Zr₇NiSi₈ in Pm
functional: MACE-MPA-0 (machine-learned potential)
shear modulus (Hill average): 74.04 GPa
Young's modulus (Hill average): 185.8 GPa
Poisson's ratio (Hill average): 0.255
longitudinal speed of sound in a polycrystal: 6.366 km/s
transverse speed of sound in a polycrystal: 3.650 km/s
elastic Debye temperature: 467.5 K

InGaAlP3 in P3m1
functional: HSE
calculated smallest direct gap: 1.855 eV

HfS2, sheet, +2% uniaxial strain along a shortest lattice vector
functional: GGA-PBE
energy relative to the unstrained cell: 3.569 meV/atom
uniaxial stress, positive in tension: 1.463 N/m

L12 MnNi3 in Pm-3m
functional: PET-OMat-S (machine-learned potential)
volume: 11 Å³ per atom
measured: volume 11.60 Å³/atom (diffraction)

YGa₂AlN₄ in R3m
functional: SevenNet-l3i5 (machine-learned potential)
elastic constant C11: 281.5 GPa
elastic constant C12: 170.0 GPa
elastic constant C13: 108.9 GPa
elastic constant C33: 417.9 GPa
elastic constant C44: -2.81 GPa

ordered SrZr₀.₅Ti₀.₅O₃ in Fm3̄m, +2% biaxial strain parallel to (111), zero out-of-plane strain
functional: GGA-PBEsol
mean electron effective mass: 0.59 electron masses

KNaGeAs2 in Ima2, -1.5% biaxial strain in the (001) plane, other dimensions held
functional: HSE06@PBE
calculated band gap: 1.3 eV

Ru2CoSn in P42/mmc
functional: SevenNet-l3i5 (machine-learned potential)
formation energy: 0.1 eV per atom

Mg₇La in P4/mmm, ε_biax = -2% in the (001) plane
functional: PBE+D4
mean in-plane stress, positive in tension: -1.103 GPa

Ba₂TiTaO₆ in P4/mmm, +2.4% uniaxial deformation along [001], cell otherwise fixed
functional: revPBE
density of states within about 0.2 eV of the Fermi level: 0.274 states/eV per atom
energy relative to the unstrained cell: 5.687 meV/atom
uniaxial stress, positive in tension: 4.968 GPa

Fe₃Pt₂Ni₃ in Pmmm, ε_biax = -0.5% in the (010) plane
functional: GGA-PBEsol
net magnetic moment: 1.4 μB per atom

InBN₂ in Amm2
functional: r²SCAN+rVV10
mean electron effective mass: 0.25 electron masses

FeNi3B4 in Cm, +1.5% shear strain between [010] and [001]
functional: GGA-PBEsol
density of states within about 0.2 eV of the Fermi level: 0.388 states/eV per atom
spin polarisation near the Fermi level: 19.43 %
largest spin moment on one atom: 0.432 μB
energy relative to the unstrained cell: 0.873 meV/atom
shear stress: 2.384 GPa

Lu₂ScIn₉ in P3̄m1, ε_biax = -1.6% in the (112̄0) plane
functional: GGA-PBE
density of states within about 0.4 eV of the Fermi level: 0.439 states/eV per atom
mean in-plane stress, positive in tension: -1.561 GPa

GeSiCSn in R3m
functional: rev-vdW-DF2
lattice constant a: 3.105 Å
lattice constant c: 25.41 Å
density: 5.435 g/cm³
mean distance to the nearest neighbour: 2.148 Å

FeB in Pnma, treated as non-magnetic
functional: PW91
density of states within about 0.2 eV of the Fermi level: 1.201 states/eV per atom

ordered AlTe₀.₅Se₀.₅ in R3m
functional: optB88-vdW
volume: 29 Å³ per atom

HfSnSe₄ in P3̄m1
functional: optB88-vdW
shear modulus (Hill average): 19.62 GPa
Young's modulus (Hill average): 49.18 GPa
elastic constant C11: 110.8 GPa
elastic constant C12: 26.25 GPa
elastic constant C13: 11.65 GPa

SnPtSe₄, two-dimensional crystal, biaxial strain ε∥ = +1%
functional: HSE06@PBE
calculated band gap: 1.5 eV

ordered ZnSn₀.₅Ge₀.₅O₃ in R3
functional: GGA-PBE
mean electron effective mass: 0.19 electron masses

Zn₄OsN₄ in P4̄3m
functional: PET-OMat-S (machine-learned potential)
lowest optical phonon at the zone centre (negative if imaginary): -78.03 cm⁻¹

TiSSe in P3̄m1
functional: LDA (VWN)
calculated band gap: 0.0 eV

rock-salt YN in Fm3̄m
functional: PET-MAD-S 1.6 (machine-learned potential)
shear modulus (Hill average): 120.5 GPa
Young's modulus (Hill average): 284.8 GPa
elastic constant C11: 309.0 GPa
elastic constant C12: 68.82 GPa
elastic constant C44: 120.8 GPa
Poisson's ratio (Hill average): 0.181

GeSi₂O₆ in C2, ε_biax = -0.8% in the (001) plane
functional: HSE06@PBE
calculated smallest direct gap: 6.881 eV